C$_{12}$H$_{12}$N$_{2}$Te$_{2}$ [P$\bar{1}$], +1.5% uniaxial strain along [001]
functional: r2SCAN+D3(BJ)
cell parameter a: 6.747 Å
lattice constant b: 7.458 Å
c lattice constant: 7.804 Å
ρ: 2.299 g cm⁻³
average nearest-neighbor distance: 1.218 Å
minimum first-shell distance around N: 1.334 Å

C₁₂H₈Br₂AuN₄ [P1̄, #2], at 10 GPa
functional: r2SCAN+D3(BJ)
cell parameter a: 6.031 Å
lattice constant b: 6.779 Å
c lattice constant: 7.395 Å
ρ: 3.734 g cm⁻³
average nearest-neighbor distance: 1.271 Å
minimum first-shell distance around H: 1.074 Å

C$_{4}$H$_{5}$N$_{3}$O$_{2}$ [P1], at 3 GPa
functional: r2SCAN+D3(BJ)
cell parameter a: 3.528 Å
lattice constant b: 5.441 Å
c lattice constant: 6.112 Å
ρ: 1.853 g cm⁻³
average nearest-neighbor distance: 1.169 Å
minimum first-shell distance around H: 1.076 Å
measured: C4H5N3O2 (P1): a = 3.898, b = 5.723, c = 6.267 Å (single crystal, 104.8 K, single-crystal X-ray diffraction, on the paper's own axes)

Pb$_{2}$Hg$_{3}$S$_{2}$Te$_{3}$ [Imm2], at 6 GPa
functional: r²SCAN
cell parameter a: 4.184 Å
lattice constant b: 5.842 Å
c lattice constant: 20.71 Å
ρ: 9.600 g cm⁻³
average nearest-neighbor distance: 2.845 Å
average nearest-neighbor distance at the 6-coordinate Pb site: 3.015 Å